Simulation summary

crystal & symmetry & case & measured & functional & remark & result \\
\hline
Mn6CrTi5 & Immm, no. 71 & - & - & DFT-PBEsol & - & energy of formation -0.27 eV/atom \\
α-Bi2O3 & P21/c & +2% uniaxial strain along [100], other dimensions held & unstrained Bi2O3 (P21/c): band gap = 2.8 eV (approximate) & evGW0@r2SCAN & - & theoretical band gap 3.20 eV \\
trigonal BaSi2 & P-3m1 & - & volume = 25.20 Å³/atom (diffraction) & PET-OMat-S (machine-learned potential) & - & volume 25.7 Å³/atom \\
BaGa4O7 & Pmn21 & -1% biaxial strain in the (001) plane & - & SevenNet-l3i5 (machine-learned potential) & - & volume 14.9 Å³/atom \\
Zn2Au2Pd & R-3m, no. 166 & - & - & MVS & - & reflectance at 589 nm 75.25 %; refractive index at 589 nm 1.183; extinction coefficient at 589 nm 3.789; refractive index at 193 nm 1.332; extinction coefficient at 193 nm 1.527 \\
monoclinic benzene (C6H6) & P21/c & at 1.5 GPa & C6H6 (P21/c) at ambient pressure: volume = 8.51 Å³/atom (296 K, diffraction) & r2SCAN+D3(BJ) & - & volume 8.2 Å³/atom \\
ordered MoS0.5Se1.5 & P3m1, no. 156 & - & - & rev-vdW-DF2 & - & elastic constant C33 51.66 GPa; elastic constant C44 17.28 GPa; Poisson's ratio (Hill average) 0.213 \\
ZrTaGaC & P-3m1 & P-3m1 order with 17% unlike pairs & - & DFT-r2SCAN & - & energy of formation -0.73 eV/atom \\
Cu6TiWSe8 & F-43m & - & - & PET-OMAD-S (machine-learned potential) & - & energy of formation -0.38 eV/atom \\
ordered SnS0.5Se1.5 & - & 2D sheet & - & vdW-DF-cx & doubtful & electron affinity 5.47 eV \\
MgCu2SnS4 & P-42m & - & - & DFT-PBEsol & - & volume 20.2 Å³/atom \\
HfO & P-62m, no. 189 & - & - & DFT-HSE06 & doubtful & theoretical smallest direct gap 0.465 eV \\
ZnCd2Mg3S6 & P3m1, no. 156 & - & - & DFT-PBEsol & - & lattice constant a 4.012 Å; lattice constant c 19.57 Å; density 3.380 g/cm³; mean distance to the nearest neighbour 2.435 Å \\
AlGaMn & P42/mmc, no. 131 & - & - & DFT-r2SCAN & - & theoretical band gap 0.00 eV \\
SnNb2S6 & C2/m, no. 12 & - & - & DFT (LDA) & doubtful: it includes the strain energy of another functional's geometry & energy of formation -0.91 eV/atom \\
beta-HgS & F-43m & -3.6% uniaxial strain along [111] & unstrained HgS (F-43m): volume = 25.05 Å³/atom (diffraction) & sX-LDA & - & volume 25.1 Å³/atom \\
CuRh2Pd2 & Cmcm, no. 63 & - & - & HSEsol & - & theoretical band gap 0.00 eV \\
SbGaN2 & P-3m1, no. 164 & - & - & optPBE-vdW & - & volume 13.8 Å³/atom \\
Y2Pd3ZnSi4 & P-4m2 & +2% biaxial strain in the (001) plane, other dimensions held & - & DFT-PBEsol & - & density of states within about 0.2 eV of the Fermi level 0.305 states/eV per atom; energy relative to the unstrained cell 11.00 meV/atom; mean in-plane stress, positive in tension 5.030 GPa \\
Al3In3P4As2 & P3m1, no. 156 & (0001) in-plane biaxial strain of +1% & - & GFN1-xTB (tight binding) & - & volume 24.0 Å³/atom \\
AgAuEr & I4mm, no. 107 & - & - & DFT-HSE06 & - & theoretical band gap 0.00 eV \\
Bi2Te3 & P21/m, no. 11 & - & Bi2Te3 (tetradymite, R-3m): electron mass = 0.58 m_e (density-of-states) & DFT-r2SCAN & - & mean electron mass 0.14 m_e \\
Zr2Al4C5 & R-3m, no. 166 & uniaxially strained by +0.5% along [1-100] & - & DFT-PBEsol & - & theoretical band gap 0.00 eV \\
CdZnMg2O4 & P1, no. 1 & Cm site ordering & - & DFT-HSE06 & doubtful: it includes the strain energy of another functional's geometry & energy relative to the C2/m order 4.280 meV/atom \\
Heusler SnCuNi2 & - & uniaxially strained by +2% along [110] & unstrained SnCuNi2 (Fm-3m): volume = 13.05 Å³/atom (diffraction) & PET-OMat-S (machine-learned potential) & - & volume 13.3 Å³/atom \\
RhSbSe4 & C2/m, no. 12 & - & - & MACE-MPA-0 (machine-learned potential) & doubtful: it includes the strain energy of another functional's geometry & energy of formation -0.30 eV/atom \\
Ni3Pt2Mo3Mn2 & P4/mmm, no. 123 & (110) in-plane biaxial strain of +1% & - & DFT-PBEsol & - & density of states within about 0.2 eV of the Fermi level 0.872 states/eV per atom; spin polarisation near the Fermi level -5.50 %; energy relative to the unstrained cell 2.352 meV/atom; mean in-plane stress, positive in tension 2.739 GPa \\
mixed-valence perovskite AuCsBr3 & - & - & - & revTPSS & - & volume 35.1 Å³/atom \\
ordered ZnS0.5Se0.5 & Cm, no. 8 & uniaxially strained by +1% along [100] & - & MS2 & - & theoretical smallest direct gap 1.977 eV \\
VO2 & Pbcn, no. 60 & - & VO2 (P21/c): volume = 9.84 Å³/atom (diffraction) & PET-OMat-S (machine-learned potential) & - & volume 10.2 Å³/atom \\
VTiSi & P4/nmm, no. 129 & constrained to the HfVSi lattice & - & DFT-r2SCAN & - & density of states within about 0.2 eV of the Fermi level 0.583 states/eV per atom; elastic constant C11 134.8 GPa; elastic constant C12 137.7 GPa; elastic constant C13 49.92 GPa; elastic constant C33 264.1 GPa; elastic constant C44 84.06 GPa \\
Cu5Ru & Cmmm, no. 65 & under an applied pressure of 5 GPa & - & DFT-PBEsol & - & elastic Debye temperature 368.9 K \\